First-principles data

1. BaPdO₃ (barium palladium oxide) [P6₃/mmc, no. 194]: TPSS V/N 15 Å^3/atom
2. Mn₂C (manganese carbide) [Pnnm, no. 58], spins parallel: LDA (remark: doubtful) V/N 9 Å^3/atom
3. SbCl5 [P63/mmc], at 1.5 GPa: r²SCAN+D3(BJ) V/N 28 Å^3/atom; vs experimental value: SbCl5 (P63/mmc) at ambient pressure: volume 32.43 Å³/atom (diffraction)
4. VFe₂ intermetallic [I4/mmm, no. 139]: GGA-PBEsol (remark: doubtful) V/N 11 Å^3/atom
5. CsLaZnF₆ (cesium lanthanum zinc fluoride) [P312, no. 149]: PET-MAD-S 1.6+D3(BJ) (machine-learned potential) V/N 21 Å^3/atom
6. zinc blende magnesium telluride, -4.5% uniaxial strain along [111]: LDA V/N 32 Å^3/atom; vs experimental value: unstrained MgTe (P63mc): volume 32.42 Å³/atom (diffraction)
7. CaGe4O4 [I41/amd]: GGA-PBEsol V/N 22 Å^3/atom
8. In2Al4As5Bi [P3m1], -1.5% biaxial strain in the (0001) plane: MACE-MPA-0 (machine-learned potential) V/N 26 Å^3/atom
9. AuAg intermetallic [P2₁/m, no. 11]: r²SCAN V/N 17 Å^3/atom
10. double perovskite tricalcium tungstate, +1.5% biaxial strain in the (100) plane: SevenNet-0 (machine-learned potential) V/N 14 Å^3/atom; vs experimental value: unstrained Ca3WO6 (P21/c): volume 12.91 Å³/atom (diffraction)
11. Nb4CoPt3Al4 [Pm], -1.6% uniaxial strain along [010]: r²SCAN V/N 15 Å^3/atom
12. D0a NbNi₃, -3% uniaxial strain along [100]: r²SCAN V/N 12 Å^3/atom; vs experimental value: unstrained NbNi3 (Pmmn): volume 12.44 Å³/atom (diffraction)
13. silica (SiO₂) [I4₁/amd, no. 141]: r²SCAN V/N 20 Å^3/atom; vs experimental value: SiO2 (P3221): volume 12.56 Å³/atom (diffraction)
14. Cu₂SnSb (copper tin antimonide) [P6̄m2, no. 187]: GGA-PBEsol V/N 19 Å^3/atom
15. T′-phase lanthanum cuprate: PET-OMat-S (machine-learned potential) V/N 15 Å^3/atom; vs experimental value: La2CuO4 (Cmce): volume 13.58 Å³/atom (diffraction)
16. Ga₄As₃N [Pm3̄m, no. 221]: GFN1-xTB (tight binding) V/N 17 Å^3/atom